Calculated properties

TiCo7 (space group Fm-3m), -1.5% biaxial strain in the (001) plane
functional: DFT (r2SCAN)
remark: doubtful
total magnetic moment per atom: 1.30 Bohr magnetons per atom

MgV2S4 (space group Fd-3m, #227), parallel magnetic moments
functional: DFT (r2SCAN)
total magnetic moment per atom: 0.57 Bohr magnetons per atom

Y2PdMn3Al4 (space group P-4m2)
functional: HSE12
total magnetic moment per atom: 1.26 Bohr magnetons per atom

gamma′-trinickel aluminide
functional: DFT (r2SCAN)
total magnetic moment per atom: 0.22 Bohr magnetons per atom
experimental value: saturation moment per atom = 0.0575 μB (L12)

YV2O6 (space group C2/m, #12)
functional: DFT (r2SCAN)
total magnetic moment per atom: 0.11 Bohr magnetons per atom

fct iron platinum, at a pressure of 2 GPa
functional: WC
total magnetic moment per atom: 1.60 Bohr magnetons per atom
experimental value: FePt (P4/mmm) at ambient pressure: net moment = 1.7 μB/atom

manganese ditelluride (MnTe2) (space group R-3m, #166), biaxial ε∥ = -2.4%, (0001) plane
functional: DFT (LDA)
total magnetic moment per atom: 0.86 Bohr magnetons per atom

FePtPd2 (space group P3m1, #156)
functional: DFT (PBEsol)
total magnetic moment per atom: 0.92 Bohr magnetons per atom

TaCoPd6 (space group P-6m2)
functional: DFT (PBEsol)
total magnetic moment per atom: 0.31 Bohr magnetons per atom

Co3Zn2B2 (space group Cmmm), spins alternating (100) planes
functional: HISS
remark: doubtful: the cell isn't fully relaxed
total magnetic moment per atom: 0.00 Bohr magnetons per atom

V2OH2F2 (space group C2/c)
functional: DFT (r2SCAN)
total magnetic moment per atom: 0.57 Bohr magnetons per atom

chromium monoxide (CrO) (space group P42/mmc, #131), with the lattice vectors of CuO
functional: DFT (PBEsol)
total magnetic moment per atom: 1.51 Bohr magnetons per atom

MgV2P2O10 (space group C2/m), +1% uniaxial strain along [010]
functional: DFT (r2SCAN)
total magnetic moment per atom: 0.13 Bohr magnetons per atom

NaCoCl3 (space group Cmc21, #36)
functional: r2SCAN+D3(BJ)
total magnetic moment per atom: 0.60 Bohr magnetons per atom

BaSrPbRuO6 (space group F-43m)
functional: hybrid DFT (HSE06)
remark: not the ground state
total magnetic moment per atom: 0.32 Bohr magnetons per atom

Mn2HgS2Te (space group Imm2)
functional: DFT (r2SCAN)
remark: not the ground state
total magnetic moment per atom: 1.67 Bohr magnetons per atom